Calculated properties

GaBN2 (No. 38) by RPA@r2SCAN (remark: doubtful: the cell and its end members may not have kept one structure) → ΔE_mix vs. P-6m2 BN and P-6m2 GaN 191.1 meV atom⁻¹
MnCo2NiPt4 (No. 42) by MACE-MPA-0 (machine-learned potential) → polycrystalline transverse sound velocity 2.168 km/s, Debye temperature from elastic wave velocities 301.9 K
La2RuZn4(100) surface (No. 129), film 3.5 angstroms in thickness by optPBE-vdW → electronic density of states near the Fermi level (within about 0.2 eV) 0.788 states/eV per atom
ScCo3B2 (P6/mmm), Ta substituting for Sc, 1 in 6 by PBEsol → substitutional energy 0.7 eV
ordered Hf0.5Ti0.5Ag (No. 99) by PBEsol+DMFT → largest screened d-shell local moment in the paramagnetic phase 0.140 μB, maximum instantaneous local moment of a d shell 1.666 μB
CeCoGe3 (I4mm), (100) surface, 8.5 Å film by optPBE-vdW → electronic density of states near the Fermi level (within about 0.2 eV) 1.489 states/eV per atom, spin polarisation in the vicinity of the Fermi level 20.71 %, largest local magnetic moment (spin contribution) 0.688 μB
MgAl2O4 spinel (No. 227), Hg incorporated on the Al sublattice (HgAl), substituted fraction x = 1/16 by PBEsol → substitutional energy 9.3 eV
ordered Sr0.25Ca0.75O (No. 221) by WC → computed widest gap in the density of states around E_F 3.285 eV, computed energy of the lowest unoccupied state relative to the highest occupied state 3.285 eV
RuNi3Si8 (No. 69), Ga incorporated on the Si sublattice (GaSi), substituted fraction x = 1/16 by HSE06 (remark: doubtful: it includes the strain energy of another functional's geometry) → substitutional energy 0.2 eV
Ta2Nb5 (No. 166) by mBEEF → computed band-gap energy 0.0 eV
face-centered cubic Zr(110) surface, film 14.2 angstroms in thickness by HSE06 → computed band-gap energy 0.0 eV [experiment: bulk Zr (P63/mmc): band gap 0 eV (a metal, no gap)]
ordered Zr0.5Ti0.5Se2 (No. 10), Ge incorporated on the Se sublattice (GeSe) (next to 2 Ti and 1 Zr), substituted fraction x = 1/16 by optB86b-vdW (remark: doubtful: it includes the strain energy of another functional's geometry) → substitutional energy 2.7 eV
MgPbGeSnSe4 (No. 74) by r²SCAN → average distance d_avg from Ge to the 6 nearest atoms 2.935 Å
Sn4Ge2S3Te3 (No. 6), Sb incorporated on the Te sublattice (SbTe) (next to 6 Sn), substituted fraction x = 1/6 by r²SCAN → substitutional energy 0.7 eV
CuCNS (No. 186), Ti incorporated on the Cu sublattice (TiCu), substituted fraction x = 1/8 by HSE06 → computed widest gap in the density of states around E_F 0.988 eV, computed energy of the lowest unoccupied state relative to the highest occupied state 0.988 eV, net μ_spin per cell 3 μB, largest local magnetic moment (spin contribution) 1.730 μB [experiment: undoped CuCNS (P63mc): band gap 3.6 eV]
RhCr3S6 (R-3), Sn substituting for Cr (site 2 of 2), 1 in 9 by PET-OMat-S (machine-learned potential) → substitutional energy 1.3 eV
GaAlS2Se(010) surface (No. 8), film 9.3 angstroms in thickness by HISS (remark: doubtful: the cells may differ in a second way, such as a distortion that only some of them made, so their differences needn't come from the stated change) → computed band-gap energy 3.7 eV
ordered Hf0.5Ti0.5VMo4 (No. 25) by LDA (remark: doubtful: it includes the strain energy of another functional's geometry) → ΔE_mix vs. P-4m2 TiV3Mo8 and P-4m2 Hf3TiMo8 -0.569 meV atom⁻¹
BaCoO3 (Cmcm), (100) surface, 11.4 Å film by r2SCAN+rVV10 → surface energy γ 0.8 J/m^2
Sn2InSbTe5 (P21), Hg substituting for Sb, 1 in 4 by BEEF-vdW (remark: doubtful: it includes the strain energy of another functional's geometry) → substitutional energy 1.1 eV
HfTi2Si2 (No. 127), neutral C interstitial (C_i), 30-site supercell, all Δμ = 0 relative to the elemental phases by r²SCAN → defect formation enthalpy ΔH_f 0.0 eV
Mg4SnTeSe4 (Cm) by r²SCAN → average volume per atom 29 A^3/atom
Pd5In6 (C2/m), neutral In vacancy (12-fold site), 33-atom cell by r²SCAN → electronic density of states near the Fermi level (within about 0.4 eV) 0.359 states/eV per atom
RuRh4Al5(101) surface (No. 123), film 5.8 angstroms in thickness by optPBE-vdW → E_vac − E_F 4.2 eV
NaHClBr(010) surface (No. 8), film 8.8 angstroms in thickness by PBEsol → CBM depth below vacuum 2.2 eV
Ni2Au3CuSn6 (P-31m) by PBEsol → bulk modulus K 105 GPa
ordered Al0.8Ga0.2P0.6As0.4 (No. 8), neutral As-on-P antisite defect (AsP) (site 1 of 3), supercell size: 30 atoms by r²SCAN → computed widest gap in the density of states around E_F 1.608 eV, computed energy of the lowest unoccupied state relative to the highest occupied state 1.608 eV
Ga3Al2N2Sb3(010) surface (No. 8), film 5.7 angstroms in thickness by HSE06 → computed minimum direct energy gap 1.169 eV
AgCuCdGeSe4 (No. 82), Tl incorporated on the Cd sublattice (TlCd), substituted fraction x = 1/4 by PBEsol → computed energy of the lowest unoccupied state relative to the highest occupied state 0.000 eV
BaIrSO (No. 11) by HISS → computed band-gap energy 0.0 eV
Y2ScRh3 (No. 65) by PET-OMat-S (machine-learned potential) → bulk modulus K 114 GPa
K2Ag2GeS4(001) surface (No. 70), film 15.5 angstroms in thickness by HSE12s → CBM depth below vacuum 2.5 eV